DFT (LDA) gives B2Fe3Ni (space group Fmm2) a lattice constant a of 4.092 Å, a lattice constant b of 6.929 Å, a lattice constant c of 7.033 Å, a density of 8.255 g/cm³, a mean distance to the nearest neighbour of 2.088 Å and a shortest distance between two atoms of 2.046 Å.

DFT-PBEsol gives SnGeSb2 (space group R3m) a lattice constant a of 4.846 Å and a lattice constant c of 18.48 Å.

r2SCAN+rVV10 predicts that a neutral vacancy on the nitrogen sublattice (V_{N}) (site 6 of 6) in N6NbTa5 (space group Pm) (vs. pure elements, 24 atoms/cell) has a formation energy of 3.82 eV.

When undoped BP (F-43m) is measured, the band gap is 2.0 eV (300 K). rSCAN predicts that neutral lithium in an interstitial position (Li_{i}) in c-boron monophosphide (54-atom host supercell) has a calculated widest gap near the Fermi level of 1.426 eV and a calculated gap between filled and empty levels of 0.000 eV.

DFT-PBE gives CuAl2-type chromium diantimonide(101) (4.3 Å thick film) a mean distance to the nearest neighbour of 2.919 Å, a distance between the film's outermost nuclei of 2.846 Å and a shortest distance between two atoms of 2.846 Å.

PBE+D3(BJ) gives a sheet of 1T-TiSe2 (space group P-3m1) (1 layer) a density of states within about 0.2 eV of the Fermi level of 0.303 states/eV per atom.

DFT-HSE06 gives CGeSiSn (space group P3m1) a calculated band gap of 0.00 eV.

DFT-PBEsol predicts that Al3GaO6 (space group Cm) has a formation energy of -2.76 eV/atom.

DFT (LDA) predicts that the (11-20) surface of LiBC (space group P63/mmc) (5.5 Å film) has an electron affinity of 3.68 eV.

DFT-PBE gives a neutral vacancy on the calcium sublattice (V_{Ca}) in Ca3Cl3P (space group Pm-3m) (vs. pure elements, 28 atoms/cell) a formation energy of 5.14 eV.

SCAN predicts that rock salt rubidium fluoride(001) (space group Fm-3m) (14.4 Å thick film) has an electron affinity of 0.36 eV.

TPSS predicts that rock salt rubidium hydride(110) (space group Fm-3m) (8.4 Å thick film) has an electron affinity of 0.75 eV.

DFT-PBE gives Ge2N3Na(110) (space group Cmc2_1) (10.1 Å thick film) a surface energy of 1.04 J/m2.

PBE+D3(BJ) gives thallium monoselenide(10-10) (space group P6_3/mmc) (13.5 Å thick film) a density of states within about 0.2 eV of the Fermi level of 0.403 states/eV per atom.

rev-vdW-DF2 gives a two-dimensional crystal of BiGeSbTe4 (space group R3m) (2 layers thick) (remark: doubtful) an electron affinity of 4.38 eV.

DFT-HSE06 gives the (110) surface of tetragonal zircon BiVO4 (space group I41/amd) (10.5 Å film) a calculated band gap of 3.89 eV.